orthorhombic RbHClF (Pmn2$_{1}$); r²SCAN; volume 23.4 Å^3/atom
UV2O8 (C2/m); r2SCAN+rVV10; min. optical phonon freq. 26 cm-1; highest Γ-point phonon frequency including LO–TO splitting 1042 cm-1
Ca3Co2O6 (R-3c); r²SCAN; density ρ 4.53 g/cm³
Ca3Bi2 (P-3m1); GGA-PBEsol; computed lowest direct bandgap 0.37 eV
tetragonal MgK$_{2}$H$_{4}$ (I4/mmm); r2SCAN+rVV10; density ρ 1.66 g/cm³; energy relative to competing phases -5 meV per atom; cohesive energy E$_{c}$ 2.23 eV atom⁻¹
CaZn (Pm-3m); r²SCAN; flat-surface absorptance averaged over the solar spectrum 30 %; Q$_{LSP}$ (−ε′/ε″) at 555 nm 0.06; optical reflectivity at a wavelength of 555 nm 38 %; daylight transmittance at a film thickness of 10 nm 37 %; difference in reflectivity between polarization directions at a wavelength of 555 nm 0 points
Y2O3 (R-3c); GGA-PBEsol; density ρ 5.25 g/cm³; vs lab value: Y2O3 (cubic, Ia-3): density = 5.03 g/cm³ (X-ray density)
tetragonal HgAg$_{2}$I$_{4}$ (I-4); r²SCAN; density ρ 5.74 g/cm³; energy relative to competing phases -4 meV per atom; cohesive energy E$_{c}$ 1.94 eV atom⁻¹; vs lab value: density = 6.02 g/cm³
tetragonal SnBrF (P4/nmm); r²SCAN; density ρ 5.45 g/cm³; energy relative to competing phases 58 meV per atom; cohesive energy E$_{c}$ 3.40 eV atom⁻¹
orthorhombic ZrO$_{2}$ (Pnma); GGA-PBE; computed lowest direct bandgap 4.31 eV; vs lab value: ZrO2 (monoclinic, P21/c): smallest direct gap = 5.3 eV (electron energy loss spectroscopy)
ThRu4P12 (Im-3), temperature: 300; Boltzmann equation in PET-MAD, on a structure that the potential relaxed and DFT didn't; mean ratio of phonon linewidth to phonon frequency at 300 K from the Boltzmann equation with MLIP force constants 0.8 %; four-phonon scattering fraction for heat-carrying phonons at 300 K (BTE, MLIP) 9 %
spinel Al$_{2}$ZnS$_{4}$; r²SCAN; computed lowest direct bandgap 2.94 eV
SnSb (P-3m1), wavelength: 633, thickness: 10; r²SCAN; mean absorption cross section per unit volume of a small sphere in water at wavelengths from 400 to 700 nm 6.1 μm² per μm³; mean absorption cross section per unit volume of a small sphere in water at wavelengths from 700 to 1350 nm 1.3 μm² per μm³; average interband ε$_{2}$ from 800 to 2500 nm 113.0
tetragonal Tl$_{4}$Pt$_{2}$Sr (P4$_{2}$/mnm); a learned potential, on a structure that the potential relaxed and DFT didn't; equilibrium volume V$_{0}$ from ML force field relaxation only (no DFT relaxation) 23.89 Å^3/atom; formation energy from a machine-learning potential on its own relaxed structure without DFT relaxation -0.250 eV atom⁻¹; energy relative to competing phases from a machine-learning potential, on a geometry optimized with the potential but not with DFT 102 meV per atom
tetragonal Nb$_{2}$BaO$_{5}$ (I4$_{1}$/amd); GGA-PBEsol; formation energy from the elements -2.83 eV atom⁻¹
Na2Ti2Sb2O (I4/mmm); r2SCAN+rVV10; computed E$_{g}$ 0.00 eV